Computed values

r2SCAN run on LiTa3B8 (space group P6/mmm, No. 191) finished: computed Eg (with SOC) = 0.00 eV
r2SCAN run on Mg2PaN3 (space group Immm, No. 71) finished: band gap Eg neglecting spin-orbit coupling (r2SCAN) = 1.98 eV
r2SCAN run on K2NbF7 (space group P21/c) finished: hydrostatic pressure coefficient of the energy gap = 3.2 meV/GPa, computed hydrostatic deformation potential of the gap (dE_g/dlnV) = -0.09 eV, computed derivative of the smallest direct gap with respect to ln V = -0.09 eV, bulk modulus −V(∂P/∂V) = 27.6 GPa
HSE06 run on barium magnesium fluoride (BaMgF4) (space group Cmc21, No. 36) finished: computed Eg^dir = 9.33 eV, computed Eg (with SOC) = 9.31 eV; vs observed: optical gap 9.5 eV (absorption onset from transmission and excitation spectra)
r2SCAN+U run on BaSrYWO6 (space group P-1, No. 2) finished: magnitude of e²qQ/h at the Sr site = 44.9 MHz, frequency of the uppermost Sr NQR line = 7.37 MHz
r2SCAN+rVV10 run on C4H4O2 (space group P-1, No. 2) finished: hole effective mass at 6° from [111] = 1.6 m0, hole effective mass at 22° from [1−1−1] = 7.7 m0
r2SCAN+rVV10 run on Si2C2H3Cl5 (space group P-1, No. 2) finished: mean Bader charge on silicon atoms = 2.95 e, mean Bader charge on carbon atoms = -1.12 e, mean Bader charge on hydrogen atoms = 0.06 e, mean Bader charge on chlorine atoms = -0.77 e
r2SCAN run on Mg3Ag4Al (space group R-3m) (remark: metallic, and in good metals electrons carry most of the heat) finished: bulk-to-shear modulus ratio = 2.26, longitudinal sound velocity = 4.49 km/s, transverse wave speed cT = 2.37 km/s, average elastic wave velocity vm = 2.65 km/s, ΘD = 304 K, lower limit of lattice thermal conductivity = 0.76 W m-1 K-1
r2SCAN shifted to the HSE06 gap run on BaAgP3O9 (space group P212121) finished: refractive index along the a axis at 589 nm = 1.65, refractive index nb at 589 nm = 1.63, refractive index along the c axis at 589 nm = 1.64
r2SCAN run on Hf3TiC2As2 (space group P3m1, No. 156) finished: N(EF) = 0.53 per eV per atom
r2SCAN run on Zr2RhGa2 (space group P4/mbm) finished: Zr 4d PDOS at EF (states/eV/Zr atom) = 0.75, Rh 4d PDOS at EF (states/eV/Rh atom) = 0.45, Ga 4s PDOS at EF (states/eV/Ga atom) = 0.018, Ga 4p PDOS at EF (states/eV/Ga atom) = 0.17
r2SCAN run on Sc3Hf2TiN6 (space group C2/m, No. 12) finished: computed bandgap energy = 0.0 eV